Simulation summary

monoclinic AlInN$_4$ScY (Cm, No. 8), -2.4% uniaxial strain parallel to [001]; rSCAN; electron effective mass 0.46 mₑ
monoclinic AlBN$_2$ (C2/m, No. 12); vdW-DF-cx; theoretical band gap E$_g$ 3.1 eV
rhombohedral AsBiHgSn (R3m, No. 160), under 4 GPa pressure; DFT-PBE; DOS within ~0.2 eV of E$_F$ 0.426 states/eV per atom
trigonal ordered Cd$_{0.5}$Zn$_{0.5}$Se$_{0.5}$Te$_{0.5}$ (P3m1, No. 156), +1.6% uniaxial strain parallel to [11$\bar{2}$0]; DFT-PBEsol; average lateral strain -0.517 %
trigonal Ga$_2$SiTe (P3m1, No. 156), (0001) plane strained biaxially by +1%; PET-OMat-S+D3(BJ) (machine-learned potential) (remark: without LO-TO splitting); ω$_{max}$(Γ) 358 cm-1
rhombohedral Mg$_6$S$_7$Zn (R$\bar{3}$m, No. 166), (0001) plane strained biaxially by -1.5%; PET-OMat-S+D3(BJ) (machine-learned potential); energy difference ΔE with respect to the unstrained lattice 4.256 meV per atom; mean in-plane stress σ$_∥$ (positive = tensile) -2.737 GPa
wurtzite InP (P63mc); PET-MAD-S 1.6 (machine-learned potential); atomic volume 26 Å³/atom [measured: InP (F-43m): volume 25.27 Å³/atom (diffraction)]
tetragonal AuGaV$_2$ (P4/mmm, No. 123); vdW-DF-cx (remark: doubtful); DOS within ~0.2 eV of E$_F$ 0.863 states/eV per atom; average electron speed at the Fermi level 2.591 10⁵ m/s
orthorhombic AgBi$_2$ (Cmcm, No. 63); DFT-PBEsol; atomic volume 28 Å³/atom
HgTe (P63/mmc); r2SCAN+rVV10; atomic volume 28 Å³/atom [measured: HgTe (F-43m): volume 33.50 Å³/atom (diffraction)]
trigonal Al$_2$NbRu$_3$ (P$\bar{3}$m1, No. 164); PET-OMat-S (machine-learned potential); C$_{44}$ 104.2 GPa; VRH Poisson's ratio 0.294; speed of sound (longitudinal, polycrystalline) 6.391 km s⁻¹; v$_t$ (polycrystal) 3.454 km s⁻¹; Debye characteristic temperature from elastic data 471.4 K
low-cristobalite AlO$_4$P (C222$_1$, No. 20); HSE06@PBE; theoretical band gap E$_g$ 7.5 eV [measured: AlO4P (phase not stated): optical gap 8.1 eV]
tetragonal C$_2$TaTi (P4/mmm, No. 123), +2% uniaxial strain parallel to [100]; DFT-PBEsol (remark: without LO-TO splitting); ω$_{max}$(Γ) 644 cm-1
tetragonal CMoNNb (P4/mmm, No. 123); DFT-r2SCAN; ΔH$_f$ -0.5 eV atom⁻¹
zincblende CdSe; GW (G₀W₀@PBE); theoretical E$_g$^dir 1.134 eV [measured: band gap 1.7 eV (sphalerite, 300 K, direct)]
WC-type CTa; PET-OMat-S (machine-learned potential); atomic volume 12 Å³/atom [measured: CTa (Fm-3m): volume 11.04 Å³/atom (diffraction)]